First-principles data

Q: What does DFT (r2SCAN) give for As5 K1 Th4 (0001) (R-3m, no. 166)?
A: The surface formation energy is 0.5 J/m².

Q: What does DFT (r2SCAN) give for Si: silicon with 3 B added and 4 Si removed, in charge state −1, structure b9e1fb?
A: The E − E$_{start}$ is -1.09 eV.

Task: estimate the DFT (r2SCAN) result for La1 Ru3 Ta6 (001) (P4/mmm, no. 123) (alternative termination).
Answer: surface formation energy 1.4 J/m²

Q: What does G0W0 from r2SCAN give for Li1 O3 P1 (R3c, no. 161)?
A: The lowest direct E$_{g}$^QP (G0W0 from r2SCAN) is 6.55 eV and the difference between the direct and fundamental band gaps (G0W0 from r2SCAN) is 0.04 eV.

Task: estimate the DFT (r2SCAN) result for half-Heusler TiNiGe (F-43m).
Answer: computed electronic band gap 0.8 eV

Q: What does DFT (PBE) give for Au1 La1 (Fm-3m, no. 225)?
A: The enthalpy of formation is -0.7 eV atom⁻¹.

Task: estimate the rev-vdW-DF2 result for Zr2CBr2 (R-3m).
Answer: sliding barrier ΔE$_{slide}$ 1.19 meV Å⁻² and sliding energy barrier (higher value if there are two interlayer gaps) 1.19 meV Å⁻²

Task: estimate the DFT (r2SCAN) result for Ir1 Rh3 Sc2 (P6$_{3}$/mmc, no. 194).
Answer: theoretical density 10.09 g/cc, energy above the lowest-energy combination of other phases 36 meV atom⁻¹, atomisation energy per atom 6.02 eV atom⁻¹ and DOS(E$_{F}$) 0.31 per eV per atom

Q: What does hybrid DFT (HSE06) give for P2 Se6 Sr2 (P2$_{1}$/c, no. 14)?
A: The computed electronic band gap is 3.2 eV.

Task: estimate the DFT (r2SCAN) result for Rb2 S1 Te2 (Cc, no. 9).
Answer: enthalpy of formation -0.9 eV atom⁻¹

Task: estimate the PBEsol result for Al2O3: α-Al2O3 with 2 C, 1 O and 1 Si added, and 3 Al removed, in charge state +1, structure 6e1202.
Answer: E − E$_{start}$ 0.25 eV

Task: estimate the DFT (r2SCAN) result for Y2Th2Ni8H (P-4m2) (no spin).
Answer: volume per atom 16 Å^3/atom

Task: estimate the effective-mass theory with HSE06 parameters and dopant level, in ionisation statistics result for +0.5%-strained GaP with magnesium doping of 1×10¹³ cm⁻³.
Answer: carrier freeze-out temperature 50.8 K

Q: What does r2SCAN+rVV10 give for Cr1 N3 Th2 (Immm, no. 71)?
A: The largest site-resolved magnetic moment is 2.19 μ_B, the net magnetization is 0.00 T, the magnitude of the spin polarization at the Fermi level is 0.0 % and the energetic preference for ferromagnetism over the lowest-lying alternative ordering is -274 meV per magnetic atom.

Q: What does DFT (r2SCAN) give for Ga3 Ir1 Sc3 Si2 (P-62m, no. 189)?
A: The volume per atom is 17 Å^3/atom.

Task: estimate the DFT (r2SCAN) result for La4NiN (Cmcm).
Answer: net magnetization 0.0 μB per atom

Q: What does DFT (r2SCAN) give for zinkosite (ZnSO$_{4}$)?
A: The enthalpy of formation is -1.6 eV atom⁻¹.
As measured, it has a formation enthalpy of -982.8 kJ/mol (orthorhombic, 298 K).

Task: estimate the DFT (r2SCAN) result for Ba1 Be1 O4 Si1 (P6$_{3}$, no. 173).
Answer: volume per atom 13 Å^3/atom

Task: estimate the hybrid DFT (HSE06) result for Al1 Ga1 O3 (Pna2$_{1}$, no. 33).
Answer: computed direct band gap 5.46 eV
Measurements on Al1 Ga1 O3 (alloy, R-3c) find a band gap of 6.45 eV (film, XPS energy-loss onset).

Q: What does DFT (r2SCAN) give for MgHf2ZrN4 (I4/mmm)?
A: The B$_{0}$ is 251 GPa.

Task: estimate the DFT (PBE) result for the dimerized surface with NC–Si–Si(CH$_{2}$)–F units at an applied strain of +1.5%.
Answer: energy cost of strain and steric crowding 1.15 eV per dimer

Q: What does DFT (r2SCAN) give for Ca4 Cu3 Si3 (P2$_{1}$/m, no. 11)?
A: The net magnetization is 0.0 μB per atom.

Q: What does r2SCAN+rVV10 give for Hg1 O6 Sb2 (P-31m, no. 162)?
A: The volume per atom is 13 Å^3/atom.

Q: What does DFT (r2SCAN) give for LaTh3N5 (R3m)?
A: The theoretical density is 9.40 g/cc and the atomisation energy per atom is 6.77 eV atom⁻¹.